cubic LiZrPdAl (F-43m), tantalum substituting for zirconium (Ta_Zr), 1 out of 8 / r²SCAN / calculated largest gap near E_F 0.932 eV / calculated electronic gap between occupied and empty levels 0.000 eV
GeS2 (Fdd2) / PBE0 / calculated largest gap near E_F 4.263 eV / calculated electronic gap between occupied and empty levels 4.263 eV; vs experimental value: GeS2 (phase not stated): band gap = 3.4 eV
orthorhombic CaMg2S3 (Immm), neutral copper in an interstitial position (Cu_i), supercell size: 30 atoms / HSE06 / calculated largest gap near E_F 3.871 eV / calculated electronic gap between occupied and empty levels 0.000 eV
trigonal Hf3Zr2S9Se (P3m1) / r²SCAN0 / calculated largest gap near E_F 2.075 eV / calculated electronic gap between occupied and empty levels 2.075 eV
cubic KBaCoH6 (F-43m), silver substituting for potassium (Ag_K), 1 out of 8 / r²SCAN / calculated largest gap near E_F 2.174 eV / calculated electronic gap between occupied and empty levels 2.174 eV
chalcopyrite CuGaSe2 (I-42d), niobium substituting for copper (Nb_Cu), 1 out of 10 / r²SCAN / calculated largest gap near E_F 0.609 eV / calculated electronic gap between occupied and empty levels 0.000 eV; vs experimental value: undoped CuGaSe2 (chalcopyrite, I-42d): band gap = 1.7 eV
orthorhombic Ga3AlP2Sb2 (Cmm2), neutral gallium-site vacancy (V_Ga) (site 1 of 2), supercell size: 32 atoms / mBEEF / calculated largest gap near E_F 0.254 eV / calculated electronic gap between occupied and empty levels 0.000 eV
rhombohedral La2PoH4 (R-3m), neutral hydrogen-site vacancy (V_H) (6-fold site), supercell size: 49 atoms / r²SCAN+D3(BJ)-ATM / calculated largest gap near E_F 0.975 eV / calculated electronic gap between occupied and empty levels 0.591 eV
orthorhombic BaSc2ZrO6 (Pmn21) / HSE06 / calculated largest gap near E_F 5.671 eV / calculated electronic gap between occupied and empty levels 5.671 eV
SiO2 (P212121), Pt substituting for Si (site 1 of 2), 12.5% Pt / HSE06 / calculated largest gap near E_F 3.363 eV / calculated electronic gap between occupied and empty levels 2.047 eV / total magnetization of the cell 2 μ_B / largest atomic spin magnetic moment 0.849 μ_B; vs experimental value: undoped SiO2 (quartz, P3121): band gap = 9.0 eV (approximate)
rhombohedral GaS (R-3m), ruthenium substituting for gallium (Ru_Ga), 1 out of 14 / r²SCANh (remark: doubtful: the run may have ended in a false, metastable or unconverged electronic or spin state) / calculated largest gap near E_F 0.726 eV / calculated electronic gap between occupied and empty levels 0.000 eV; vs experimental value: GaS (3-layer polytype, R-3m): band gap = 2.55 eV (film, room-temperature photoluminescence)
wurtzite MgSe, iridium substituting for magnesium (Ir_Mg), x_Ir = 6.25% / mBJ / calculated largest gap near E_F 1.625 eV / calculated electronic gap between occupied and empty levels 1.625 eV; vs experimental value: undoped MgSe (zinc blende, F-43m): band gap = 4.05 eV (300 K)
ScAlO3 perovskite (Pnma), calcium substituting for scandium (Ca_Sc), 1 out of 8 / DD-r²SCANH (remark: doubtful: the moment doesn't fit the electron count, so bands are partly filled on this k-mesh) / calculated largest gap near E_F 6.484 eV / calculated electronic gap between occupied and empty levels 0.000 eV / total magnetization of the cell 0.750 μ_B / largest atomic spin magnetic moment 0.123 μ_B
rhombohedral Mg2FeTaO6 (R3), neutral tantalum-site vacancy (V_Ta), supercell size: 40 atoms / HSE06 (remark: not the ground state) / calculated largest gap near E_F 1.871 eV / calculated electronic gap between occupied and empty levels 0.000 eV / total magnetization of the cell 15 μ_B / largest atomic spin magnetic moment 4.219 μ_B
tetragonal InGa2Al3P6 (P-4m2), lead substituting for gallium (Pb_Ga), 1 out of 4 / PBEsol / calculated largest gap near E_F 0.449 eV / calculated electronic gap between occupied and empty levels 0.000 eV
orthorhombic Ca2Ga2O5 (Ima2), bromine substituting for oxygen (Br_O) (6-fold site), 1 out of 20 / LDA / calculated largest gap near E_F 2.113 eV / calculated electronic gap between occupied and empty levels 0.000 eV
tetragonal Ga7As2Sb5 (I-4m2), germanium substituting for antimony (Ge_Sb) (site 3 of 3), 1 out of 10 / HSE06 / calculated largest gap near E_F 0.595 eV / calculated electronic gap between occupied and empty levels 0.000 eV
MgSn3Zn2O6 (Cm), neutral Sn vacancy (site 3 of 3), 24-atom cell / r²SCAN+rVV10 / calculated largest gap near E_F 1.760 eV / calculated electronic gap between occupied and empty levels 0.430 eV
orthorhombic CuGeO3, tellurium substituting for copper (Te_Cu), 1 out of 8 / HSE06+D3(BJ) (remark: not the ground state; doubtful) / calculated largest gap near E_F 2.000 eV; vs experimental value: undoped CuGeO3 (Pmma): optical gap = 3.5 eV (roughly, at an unstated temperature, from the absorption edge)
spinel Mg2GeO4, strontium substituting for magnesium (Sr_Mg), 1 out of 8 / HSE06 / calculated largest gap near E_F 4.505 eV / calculated electronic gap between occupied and empty levels 4.505 eV; vs experimental value: Mg2GeO4 (spinel, Fd-3m): optical gap = 5.1 eV (film, spectroscopic ellipsometry)
BaSr3O4 (Cmmm), Y substituting for Ba, 1 in 4 / HSE06 / calculated largest gap near E_F 4.187 eV / calculated electronic gap between occupied and empty levels 0.000 eV
monoclinic Sc2GeTe4 (C2/m), lead substituting for germanium (Pb_Ge), 1 out of 5 / HSE06 / calculated largest gap near E_F 0.833 eV / calculated electronic gap between occupied and empty levels 0.833 eV
Hf4ZrS10 (P-3m1), Nb substituting for Hf (site 1 of 2), 1 in 12 / BEEF-vdW (remark: doubtful) / calculated largest gap near E_F 0.738 eV
monoclinic CuIrS2 (P21/m), neutral antisite iridium on the sulfur sublattice (Ir_S) (site 2 of 2), supercell size: 32 atoms / PBEsol / calculated largest gap near E_F 0.344 eV / calculated electronic gap between occupied and empty levels 0.000 eV
Cd5HgSbSe5 (R3), far pair / r²SCAN+D3(BJ)-ATM / calculated largest gap near E_F 0.440 eV / calculated electronic gap between occupied and empty levels 0.000 eV
trigonal YSc4InN6 (P3m1) / HSE06 / calculated largest gap near E_F 1.397 eV / calculated electronic gap between occupied and empty levels 1.397 eV
InGaAlSb3 (P2) / DD-PBE0+SOC / calculated largest gap near E_F 0.378 eV / calculated electronic gap between occupied and empty levels 0.378 eV
rhombohedral Ga7Te10 (R32) / r²SCAN+SOC / calculated largest gap near E_F 1.093 eV / calculated electronic gap between occupied and empty levels 1.093 eV
monoclinic MgZn5S2Se4 (Cm) / PBE0 / calculated largest gap near E_F 3.344 eV / calculated electronic gap between occupied and empty levels 3.344 eV
chalcopyrite MgSiP2, molybdenum substituting for silicon (Mo_Si), 1 out of 16 / TM / calculated largest gap near E_F 0.508 eV / calculated electronic gap between occupied and empty levels 0.508 eV; vs experimental value: undoped MgSiP2 (chalcopyrite, I-42d): band gap = 2.34 eV (UV-vis-NIR transmittance)
tetragonal Cd2OSe (I-42d), silver substituting for cadmium (Ag_Cd), 1 out of 16 / HSE06 (remark: doubtful: the step to a band edge, which was taken from another method's bands, may not hold here) / calculated largest gap near E_F 0.755 eV / calculated electronic gap between occupied and empty levels 0.755 eV
trigonal Se (P3121) / HSE06+D3(BJ) / calculated largest gap near E_F 1.517 eV / calculated electronic gap between occupied and empty levels 1.517 eV; vs experimental value: band gap = 1.8 eV (grey (trigonal))